Computed values

| formula | symmetry | observed | functional | remark | result |
|---|---|---|---|---|---|
| BaTiS3 (barium titanium sulfide) | C2/m | BaTiS3 (quasi-1D hexagonal, P63cm): band gap 0.28 eV (optical absorption) | HSEsol | - | theoretical minimum vertical band gap 0.288 eV |
| WRh | Pmma | - | PBEsol+DMFT | - | largest persistent d-electron local moment in the paramagnet 0.016 Bohr magnetons; largest instantaneous d-shell moment m_inst 1.274 Bohr magnetons; mass enhancement factor 1.041 |
| CoCu2SiSe4 | I-42m | - | HISS | not the ground state | volume 21 A^3/atom |
| Cs2LiTlCl6 | Fm-3m | - | DFT-PBEsol | - | static dielectric constant κ 14 |